First-principles data

In2Al4As5P [#156] was studied in SevenNet-l3i5 (machine-learned potential), where its volume equals 25.0 A^3/atom.
C6Al2Cl10N2S4 [P-1] was studied in rVV10, where its volume equals 21.6 A^3/atom. Experimentally, it has a volume of 22.63 Å³/atom (293 K, diffraction).
Ir2NbGe2 [#139] was studied in PET-OMat-S (machine-learned potential), where its volume equals 16.6 A^3/atom.
Within r2SCAN+SOC, Sr2Au2Bi [#65] is found to have a volume of 28.5 A^3/atom.
body-centered cubic Mo (+1.2% [001] uniaxial strain) was studied in spline MEAM (force field), where its volume equals 16.0 A^3/atom. When unstrained Mo (Im-3m) is measured, the volume is 15.57 Å³/atom (diffraction).
PtSi4 [Ccce] (at 2.5 GPa) was studied in DFT-PBEsol, where its volume equals 14.8 A^3/atom.
Within PET-OMat-S (machine-learned potential), InGa2 [#139] (+3% biaxial strain parallel to (001)) is found to have a volume of 22.6 A^3/atom.
BTe3O3F15 [#176] (-3% biaxial strain parallel to (0001)) was studied in r2SCAN+D3(BJ), where its volume equals 13.4 A^3/atom. In experiments on unstrained BTe3O3F15 (P63/m), the volume is 15.40 Å³/atom (diffraction).
Sc2SeTe2 [R3m] (-2.4% biaxial strain in the (0001) plane) was studied in r2SCAN+rVV10, where its volume equals 27.0 A^3/atom.
Within DFT-PBEsol, ZrVN2 [#156] (+2% biaxial strain parallel to (0001)) is found to have a volume of 10.3 A^3/atom.
Within GFN1-xTB (tight binding), W3MoS8 [#44] (8 GPa) is found to have a volume of 15.6 A^3/atom.
Within r2SCAN+D3(BJ), PbH3BrClF [#62] (2 GPa) is found to have a volume of 17.2 A^3/atom.